Q: What does DFT (PBE) give for tetragonal Ga4P2AsSb (I-4, tetragonal) (-0.8% biaxial strain parallel to (110))?
A: The mean electron effective mass is 0.08 electron masses.

Q: What does r2SCAN meta-GGA give for monoclinic SrVN2 (P2_1/c, monoclinic)?
A: The lattice constant a is 6.284 Å, the lattice constant b is 7.359 Å, the lattice constant c is 5.675 Å, the density is 4.608 g/cm³, the mean distance to the nearest neighbour is 2.011 Å and the β of the conventional cell is 113.8 °.

Task: estimate the rev-vdW-DF2 result for rhombohedral SnZnS2 (R-3m, rhombohedral).
Answer: lattice constant a 3.847 Å, lattice constant c 46.66 Å, density 4.135 g/cm³, mean distance to the nearest neighbour 2.467 Å, shortest distance from Zn to its first shell of neighbours 2.300 Å and longest distance from Zn to its first shell of neighbours 2.300 Å

Q: What does MS2 give for hexagonal TiWN2 (P-6m2, hexagonal) (ordering with P-6m2 symmetry, 8% of pairs unlike) (remark: doubtful: it includes the strain energy of another functional's geometry)?
A: The formation energy is -0.88 eV per atom.

Task: estimate the DFT (PBEsol) result for CSi9 (I-4).
Answer: lowest optical phonon at the zone centre (negative if imaginary) 179.5 cm⁻¹

Q: What does DFT (PBE) give for orthorhombic Ta2VCN2 (Amm2, orthorhombic)?
A: The density of states within about 0.2 eV of the Fermi level is 0.211 states/eV per atom.

Q: What does r2SCAN meta-GGA give for rhombohedral Sn2Si5C2Ge5 (R3m, rhombohedral) (uniaxial [0001] strain of +2%, laterally clamped)?
A: The density of states within about 0.4 eV of the Fermi level is 0.102 states/eV per atom.

Q: What does DFT (PBE) give for hexagonal Mg4NiCu (P6_222, hexagonal)?
A: The largest spin moment on one atom is 0.000 μB.

Q: What does DFT-LDA give for cubic YAl3N4 (Pm-3m, cubic)?
A: The density is 4.652 g/cm³, the mean distance to the nearest neighbour is 2.160 Å, the lattice constant a is 4.320 Å and the mean distance from the Al site to its 6 nearest neighbours is 2.160 Å.

Task: estimate the revPBE result for rhombohedral InGaN2 (R3m, rhombohedral) (at 1 gigapascals).
Answer: calculated band gap 0.25 eV
As measured, In0.5Ga0.5N (alloy, wurtzite, P63mc) has a band gap of 1.75 eV (film, 295 K, optical absorption).

Q: What does DFT (PBE) give for hexagonal PdNiAs (P-62m, hexagonal) (+1.2% axial strain in the [11-20] direction)?
A: The density of states within about 0.2 eV of the Fermi level is 0.682 states/eV per atom, the energy relative to the unstrained cell is 0.516 meV/atom and the uniaxial stress, positive in tension is 1.015 GPa.

Q: What does PBE+D3(BJ) give for orthorhombic WMo3S8 (Imm2, orthorhombic) (+1.6% biaxial strain parallel to (010))?
A: The lattice constant a is 3.200 Å, the lattice constant b is 24.04 Å, the lattice constant c is 5.543 Å, the density is 5.671 g/cm³, the mean distance to the nearest neighbour is 2.411 Å and the shortest distance from S to its first shell of neighbours is 2.408 Å.

Task: estimate the r2SCAN meta-GGA result for triclinic MgTiS3 (P1, triclinic).
Answer: lattice constant a 3.533 Å, lattice constant b 6.122 Å, lattice constant c 9.426 Å, density 2.794 g/cm³, mean distance to the nearest neighbour 2.371 Å and shortest distance from Mg to its first shell of neighbours 2.460 Å

Q: What does MACE-MPA-0 (machine-learned potential) give for HfCo3C2 (P6/mmm)?
A: The elastic constant C44 is 208.9 GPa, the Poisson's ratio (Hill average) is 0.274, the longitudinal speed of sound in a polycrystal is 6.983 km/s, the transverse speed of sound in a polycrystal is 3.897 km/s and the elastic Debye temperature is 610.8 K.

Q: What does DFT (PBE) give for orthorhombic Zn3SO2 (Cmc2_1, orthorhombic)?
A: The hole mass (harmonic mean over directions) is 0.464 m_e.

Task: estimate the PET-MAD-S 1.6 (machine-learned potential) result for TaNb2N3 (Cm).
Answer: volume 10.9 Å³ per atom